DFT results

At the DFT (PBEsol) level, Ba2TiOF6 (space group Cc, No. 9) (+3% uniaxial strain parallel to [010]) shows an E_strained − E_unstrained of 2.405 meV per atom and a longitudinal stress in uniaxial tension (+) or compression (−) of 1.702 GPa.
According to rev-vdW-DF2, CoRuGeSi (space group P4mm, No. 99) has a density of states N(E) averaged over approximately E_F ± 0.2 eV of 0.708 states/eV per atom and an average electron speed at the Fermi level of 2.348 10⁵ m/s.
At the GFN1-xTB (tight binding) level, InGa2P3 (space group P3m1, No. 156) shows a volume of 23.4 A^3/atom.
According to DFT-LDA, YReFe2Si2 (space group Cmmm) has a magnetic moment per atom of 0.43 Bohr magnetons per atom.
At the DFT (PBEsol) level, TiIrSi (space group Pnma, No. 62) (+1.2% uniaxial strain parallel to [010]) shows a volume of 14.4 A^3/atom.
At the PBE+D3(BJ) level, CuAu-ordered GaAs0.5Sb0.5 (+2% biaxial strain parallel to (001)) shows an E_strained − E_unstrained of 6.426 meV per atom and an average in-plane normal stress (+ tensile, − compressive) of 1.677 GPa.
According to DFT (PBE), InGaPSb (space group R3m, No. 160) (uniaxial [11-20] strain of +3%, laterally clamped) has a density of states N(E) averaged over approximately E_F ± 0.2 eV of 0.154 states/eV per atom, an average electron speed at the Fermi level of 3.390 10⁵ m/s, an E_strained − E_unstrained of 5.411 meV per atom and a longitudinal stress in uniaxial tension (+) or compression (−) of 1.992 GPa.
At the DFT (PBEsol) level, Ca3PSb (space group Pmm2) (-2.25% biaxial strain in the (010) plane) shows a volume of 32.6 A^3/atom.
At the DFT (PBEsol) level, YPd2Si2 (space group I4/mmm, No. 139) shows a cell length a of 4.095 Å, a unit cell dimension c of 9.921 Å, a density of 7.147 g/cm³ and an average nearest-neighbor distance ⟨d_NN⟩ of 2.525 Å. Experimentally, it has a = 4.128, c = 9.857 Å (powder, X-ray diffraction).
According to EAM (force field), ZrTaCu2 (space group P4mm, No. 99) (+1% biaxial strain parallel to (001)) has an E_strained − E_unstrained of 0.967 meV per atom and an average in-plane normal stress (+ tensile, − compressive) of 1.039 GPa.
At the DFT (PBE) level, CuPt-ordered InP0.5As0.5 shows a K_0 of 53 GPa.
According to SCAN, ordered In0.5Sc0.5N (space group P-4m2, No. 115) has an electron effective mass of 0.27 m_e.
According to PBE0@PBE, SnHfO4 (space group P-421m, No. 113) has a calculated smallest valence-to-conduction band gap at the same k-point of 5.180 eV.
According to r2SCAN meta-GGA, YLuSi2O7 (space group C2) has an electron effective mass of 0.51 m_e.
At the DFT (PBEsol) level, HfTiZr2O8 (space group I-42m, No. 121) (+0.75% biaxial strain parallel to (001)) shows an E_strained − E_unstrained of 1.912 meV per atom and an average in-plane normal stress (+ tensile, − compressive) of 3.737 GPa.
At the DFT (PBEsol) level, FeCoPdNi (space group Pmmm, No. 47) shows a volume of 11.8 A^3/atom.
According to DFT (PBE), YScTi2O7 (space group C2, No. 5) (remark: doubtful: it includes the strain energy of another functional's geometry) has a ΔH_f of -3.31 eV/atom.
At the r2SCAN meta-GGA level, fcc Sr (remark: doubtful: differences from other cells or methods may come from unequal k-meshes, smearings or other settings) shows an arithmetic mean of the Voigt and Reuss shear moduli of 5.61 GPa, an E_VRH of 14.58 GPa, an elastic constant C11 of 14.87 GPa, an elastic constant C12 of 10.67 GPa and an elastic constant C44 of 10.58 GPa. As measured, Sr (Fm-3m) has a shear modulus of 6.03 GPa, a Young's modulus of 16 GPa (fcc), a C11 of 14.7 GPa (single crystal, 298 K), a C12 of 9.9 GPa (single crystal, 298 K) and a C44 of 9.9 GPa (from measured phonon spectra).
According to DFT (PBE), Ga6PAs4Sb (space group R3, No. 146) has a density of 4.990 g/cm³, an average nearest-neighbor distance ⟨d_NN⟩ of 2.464 Å, a cell length a of 7.058 Å, a unit cell dimension c of 20.15 Å and an average of the 4 shortest interatomic distances from the Ga site of 2.506 Å.
According to optB88-vdW, TaB2 (space group P6/mmm, No. 191) (keeping the VB2 lattice) has a density of states N(E) averaged over approximately E_F ± 0.2 eV of 0.267 states/eV per atom and an average electron speed at the Fermi level of 10.20 10⁵ m/s.
According to DFT (PBE), InAlP2 (space group P-4m2) (+1% uniaxial strain along [110]) has a calculated VBM–CBM gap of 1.54 eV. In experiments on Al0.5In0.5P (alloy, F-43m), the smallest direct gap is 2.69 eV (film, 5 K).
According to DFT-LDA, Ta2O5 (space group Pmmn, No. 59) has a calculated smallest valence-to-conduction band gap at the same k-point of 2.707 eV. When Ta2O5 (Amm2) is measured, the band gap is 4.0 eV (powder, diffuse reflectance).
At the PW91 level, a 2D sheet of VO2 shows a spin polarization around the Fermi energy of 99.98 %.
At the DFT (PBEsol) level, SrCaHfIrO6 (space group I-4, No. 82) shows a density of 7.932 g/cm³, an average nearest-neighbor distance ⟨d_NN⟩ of 2.101 Å, a cell length a of 5.563 Å, a unit cell dimension c of 8.042 Å and an average of the 6 shortest interatomic distances from the Ir site of 1.992 Å.
At the DFT (PBEsol) level, Ag6AlSn (space group Pmm2, No. 25) shows a density of states N(E) averaged over approximately E_F ± 0.2 eV of 0.287 states/eV per atom.
At the PBE+D3(BJ) level, ZnSnO2 (space group I4mm) shows a lowest q = 0 optical phonon frequency ν_opt (minus sign if imaginary) of 147.4 cm-1.
According to DFT (PBEsol), E-phase TiNiSi (+2% (001) biaxial strain, out-of-plane dimension fixed) has an average nearest-neighbor distance ⟨d_NN⟩ of 2.407 Å, a minimum distance from Ni to its nearest neighbors of 2.308 Å and a maximum distance from Ni to its first-shell neighbors of 2.937 Å.
According to r2SCAN meta-GGA, Sc2InN3 (space group P-3m1, No. 164) (+1% uniaxial strain parallel to [0001]) has a mean lateral strain ε_lat of -0.179 %.
At the HSE06@PBE level, SnGeO4 (space group Cmmm) (at 7.5 GPa) shows a calculated VBM–CBM gap of 3.21 eV.
At the DFT (PBE) level, Mg4CBr4 (space group I4/mmm, No. 139) (remark: doubtful) shows a hole effective mass m_h* harmonically averaged over directions of 0.383 m_e.
At the DFT (PBEsol) level, a sheet of VSe2 (+1% uniaxial strain along a shortest lattice vector) (remark: not the ground state) shows a calculated VBM–CBM gap of 0.00 eV.
According to DFT (PBE), IrCu3 (space group Cmmm) has a density of states N(E) averaged over approximately E_F ± 0.2 eV of 0.669 states/eV per atom and an average electron speed at the Fermi level of 3.920 10⁵ m/s.